revPBE+D3(BJ) predicts that a sheet of Sn4TeS3Se4 in P3m1 (1 layer) has a hole mass (harmonic mean over directions) of 0.432 m_e.
DFT (PBEsol) predicts that rocksalt hafnium nitride has a lattice constant a of 4.497 Å, a density of 14.06 g/cm³, a mean distance to the nearest neighbour of 2.248 Å and a mean distance from Hf to its 6 nearest neighbours of 2.248 Å. Measurements on HfN (Fm-3m) find a = 4.52 Å (fcc) and a density of 13.84 g/cm³ (cubic, theoretical).
DFT (PBE) predicts that Mg on the Cd site (Mg_Cd) (site 2 of 2) in Cd2InVAs4 in I-4, no. 82 (1 of 8 replaced) has a substitution energy of -0.73 eV.
PBE+D3(BJ) predicts that an atomically thin sheet of InGaSe2 (remark: doubtful: it includes the strain energy of another functional's geometry) has a formation energy of -0.45 eV/atom.
DFT (PBE) predicts that the (100) surface of RuNiSi2 in P21 (13.7 Å film) has a work function of 4.37 eV.
WC predicts that Cd substituting for Zn (site 5 of 5) in Mg3Zn5S8 in Pm (1 in 10) has a computed widest gap near the Fermi level of 2.150 eV and a computed gap between filled and empty levels of 2.150 eV.
RPBE predicts that a (010)-oriented InAlPAs surface in Cc, no. 9 (8.2-Å-thick slab) has a computed smallest direct gap of 1.701 eV.
DFT (PBEsol) gives a (010)-oriented GeSi2N4 surface in P21/m, no. 11 (7.4-Å-thick slab) a mean distance to the nearest neighbour of 1.708 Å, a distance between the film's outermost nuclei of 6.519 Å and a shortest distance between two atoms of 1.610 Å.
DFT (PBE) gives NaCl-type sodium hydride a volume of 14.1 Å³/atom. Experiment gives it a volume of 14.53 Å³/atom (diffraction).
DFT (PBEsol) gives a neutral Y vacancy in Sc2YN3 in P-3m1 (24-atom cell) a density of states within about 0.4 eV of the Fermi level of 0.352 states/eV per atom.
WC gives the (11-20) surface of Cd2ZnSeTe2 in P3m1 (4.4 Å film) (remark: doubtful: it includes the strain energy of another functional's geometry) a surface energy of 0.30 J/m2.
r²SCAN+rVV10 gives the neutral Se vacancy (VSe) in germanium diselenide in P-3m1, no. 164 (27 atoms per supercell) a density of states within about 0.4 eV of the Fermi level of 0.240 states/eV per atom.
DFT (PBE) gives MnP-type nickel monosilicide in Pnma, no. 62 (remark: doubtful: it includes the strain energy of another functional's geometry) a formation energy of -0.49 eV/atom. Experiment gives NiSi (Pnma) a formation enthalpy of -89.6 kJ/mol (298 K).
DFT (PBEsol) gives a (100)-oriented YAl2N3 surface in P21/m, no. 11 (11.1-Å-thick slab) an electron affinity of 2.78 eV.
DFT (PBEsol) predicts that the (110) surface of MnCoNi2 in F-43m (7.9 Å film) has a net magnetic moment of 1.63 μB/atom.
r²SCAN+rVV10 predicts that Hf2ZrAl in Pmm2, no. 25 (remark: doubtful: it includes the strain energy of another functional's geometry) has an energy of mixing from HfZr and HfAl in the P-6m2 structure of -55.41 meV/atom.
DFT (LDA) predicts that SrRu2As2 in I4/mmm, no. 139 (remark: doubtful: it includes the strain energy of another functional's geometry) has a formation energy of -0.68 eV/atom.
DFT (PBEsol) predicts that the (001) surface of rock-salt PbTe in Fm-3m (9.7 Å film) has an electron affinity of 3.79 eV. Experimentally, PbTe (Fm-3m) has an electron affinity of 4.6 eV.
DFT (r2SCAN) predicts that an atomically thin sheet of BiSb3Se4Te2 in Pm, no. 6 (thickness 1 layer) has an ionization energy of 5.73 eV.
HSE06@PBE predicts that an atomically thin sheet of Ga2TeSe in R3m, no. 160 (3L) has a computed smallest direct gap of 1.248 eV. Experiment gives GaTe0.5Se0.5 (alloy, monoclinic, C2/m) a band gap of 1.8 eV (nanostructure, photoluminescence).
PBE+D3 predicts that an atomically thin sheet of β-indium monoselenide (2L) has an ionization energy of 5.65 eV.
EAM (force field) gives TiCu6Al in Pmm2, no. 25 (remark: doubtful: it relaxed to a cell whose proportions differ from the given one's by over 8%) a volume of 13.4 Å³/atom.
DFT (PBE) gives a (001)-oriented rutile titanium dioxide surface (7.4-Å-thick slab) an ionization energy of 5.66 eV. When it is measured, the ionisation energy is 7.36 eV (single crystal, (001) face, photoelectron spectroscopy).
DFT (PBE) gives a (100)-oriented monoclinic GaAlO3 surface (11.8-Å-thick slab) a mean distance to the nearest neighbour of 1.862 Å, a distance between the film's outermost nuclei of 9.951 Å and a shortest distance between two atoms of 1.821 Å.
PW91 predicts that LiSiNO in Pca21, no. 29 has a computed widest gap near the Fermi level of 5.320 eV and a computed gap between filled and empty levels of 5.320 eV.
DFT (PBE) predicts that a (110)-oriented C-type lutetium pyrosilicate surface (16.0-Å-thick slab) has a surface energy of 0.94 J/m2.
DFT (PBE) predicts that a (001)-oriented rocksalt titanium nitride surface (8.5-Å-thick slab) has a mean distance to the nearest neighbour of 2.040 Å, a distance between the film's outermost nuclei of 6.452 Å and a shortest distance between two atoms of 1.962 Å.
PBE+SOC gives an atomically thin sheet of CdAsO3 an electron affinity of 6.13 eV.
DFT (PBEsol) gives In4AlP4As in R3m, no. 160 (remark: without LO-TO splitting) a highest zone-center phonon frequency of 427 cm-1.
DFT (PBEsol) predicts that Cs2MgCdBr6 in P-3m1, no. 164 has a formation energy of -1.60 eV/atom.
DFT (PBEsol) gives Ru on the Ir site (RuIr) (next to 3 Ga and 6 Th) in ThIrGa in P31m, no. 157 (1 of 9 replaced) a density of states within about 0.4 eV of the Fermi level of 0.633 states/eV per atom.
HSE06@PBE gives a (11-20)-oriented Zn2SSe surface in P3m1, no. 156 (5.8-Å-thick slab) an electron affinity of 3.16 eV.